HSE06@PBE gives the (110) surface of MgZnO2 (space group P4/mmm) (12.6 Å film) a CBM depth below vacuum of 2.6 eV.
PBE predicts that a (010)-oriented α-PbO2-type tin dioxide surface (8.7 Å thick) has a CBM depth below vacuum of 6.3 eV. When SnO2 (P42/mnm) is measured, the electron affinity is 4.8 eV.
PBEsol predicts that Ga on the Ge site (Ga_{Ge}) in TiHfSiGe (space group Pmmm) (Ga doping level: 25%) has a density of states within about 0.4 eV of the Fermi energy of 0.561 states/eV per atom.
PBE predicts that Ge substituting for Ga (next to 4 Li, 1 Pd and 3 Pt) in Li4PtPdGa2 (space group R3m) (1 in 8) has a density of states within about 0.4 eV of the Fermi energy of 0.327 states/eV per atom.
HSE06 gives TaScSrBaO6 (space group F-43m) a calculated VBM–CBM gap of 4.7 eV.
LDA gives an isolated sheet of Ge2Sc2Se5 (space group P-3m1) (1L nanosheet) a CBM depth below vacuum of 5.2 eV.
LDA predicts that B substituting for C in otavite (CdCO3) (space group R-3c) (25% B) (remark: doubtful) has a net spin magnetic moment per cell of 0.437 μB and a largest local spin magnetic moment μ_spin of 0.124 μB.
PET-OMat-S (machine-learned potential) gives lead sulfide (space group P63mc) an E_form of -0.5 eV/atom. Experimentally, PbS (Fm-3m) has a formation enthalpy of -100.4 kJ/mol, or -0.5203 eV/atom (298 K).
PBEsol predicts that a (11-20)-oriented MgGaScO4 surface (space group R3m) (6.7 Å thick) has a CBM depth below vacuum of 2.7 eV.
PBE+D3(BJ) predicts that an isolated sheet of Sn3S4Se2 (space group C2/m) (2 ML) has a cleavage energy of 0.3 J/m^2.
PBE gives Na4SeO5 (space group P-1) an E_form of -1.3 eV/atom.
MACE-MPA-0 (machine-learned potential) predicts that CsRbPtCl6 (space group F-43m) has a θD from elastic constants of 133.7 K.
HSEsol gives F on the O site (F_{O}) (site 3 of 3) in ordered Mg0.8Zn0.2O (space group R-3m) (1 in every 20 substituted) (remark: doubtful) a net spin magnetic moment per cell of 0.500 μB and a largest local spin magnetic moment μ_spin of 0.033 μB.
PBEsol gives a (11-20)-oriented ordered In0.5Ga0.5Sb surface (space group P3m1) (11.1 Å thick) a mean nearest-neighbour distance of 2.681 Å, a slab thickness between the outermost nuclei of 9.650 Å and a minimum nearest-neighbour distance of 2.612 Å.
PBE predicts that Si3GeN4O2 (space group P1) has a volume per atom of 13 Å³ per atom.
WC predicts that a (11-20)-oriented AlInPAs surface (space group R3m) (6.1 Å thick) (remark: doubtful: it includes the strain energy of another functional's geometry) has a specific surface energy of 0.8 J/m^2.
vdW-DF-C09 gives an isolated sheet of α-lead(II) oxide (space group P4/nmm) (4 ML) a cleavage energy of 0.4 J/m^2.
PBEsol predicts that Sb on the Se site (Sb_{Se}) (5-fold site) in potassium triselenide (space group Cc) (1 in every 18 substituted) has a net spin magnetic moment per cell of 1 μB and a largest local spin magnetic moment μ_spin of 0.204 μB.
HSE06@PBE gives anatase-type zirconia a calculated VBM–CBM gap of 5.9 eV. When ZrO2 (P21/c) is measured, the band gap is 5.5 eV.
LDA predicts that As on the Se site (As_{Se}) in a sheet of ordered AlSe0.5S0.5 (1 in every 9 substituted) (remark: doubtful: it includes the strain energy of another functional's geometry) has a ΔE_sub of 2.2 eV.
PBE+D3(BJ) gives the (11-20) surface of wurtzite InN (space group P63mc) (3.6 Å film) a CBM depth below vacuum of 4.4 eV. Experimentally, InN (P63mc) has an electron affinity of 5.8 eV.
LDA gives an isolated sheet of alpha-tin monoxide (1L nanosheet) a CBM depth below vacuum of 2.7 eV. Measurements on SnO (P4/nmm) find an electron affinity of 3.8 eV (printed film about 4 nm thick, UPS).
HSE06 predicts that Al2GaIn2P5 (space group Cm) has a calculated maximum bandgap in the neighbourhood of the Fermi energy of 2.026 eV and a calculated ε(lowest unoccupied) − ε(highest occupied) of 2.026 eV.
mBJ predicts that Ga4In2P3As3 (space group P1) has a calculated maximum bandgap in the neighbourhood of the Fermi energy of 1.593 eV and a calculated ε(lowest unoccupied) − ε(highest occupied) of 1.593 eV.